DFT results

Compound & Space group & System & Functional & Theoretical band gap [eV] & experiment \\
\hline
zincblende HgSe & F$\bar{4}$3m, No. 216 & (1 1 0) facet, 15.5 Å film & HSE06+D3(BJ) & 0.68 & bulk HgSe (F-43m): band gap 0.0 eV (zero-gap material) \\
ZrO2 & Pnma & (001) surface, 9.7 Å film & r2SCAN & 4.49 & ZrO2 (phase not stated): band gap 5.8 eV (gate oxide) \\
Pd$_{3}$Pt$_{2}$ & Immm, No. 71 & - & PBE & 0.00 & - \\
alpha-SeSn & - & sheet, 2 layers & HSE06@PBE & 1.26 & SeSn (alpha phase monolayer, staggered black-phosphorus type, Pnma): band gap 2.12 eV (monolayer, film, 4.2 K, scanning tunneling spectroscopy) \\
hcp Pd & P63/mmc & (10-10) surface, 4.8 Å film & revPBE & 0.00 & bulk Pd (phase not stated): band gap 0 eV (a metal, no gap) \\
ILi & Fm$\bar{3}$m, No. 225 & (1 1 0) facet, 12.8 Å film & HSE06@PBE & 4.66 & bulk ILi (NaCl structure, Fm-3m): band gap 6.1 eV \\
SnO & Pmn21 & - & HSE06+D3(BJ)-ATM & 2.00 & SnO (P4/nmm): band gap 0.7 eV \\
3R-MoS2 & R3m & sheet, 3 layers & r2SCAN+D3(BJ) & 1.10 & - \\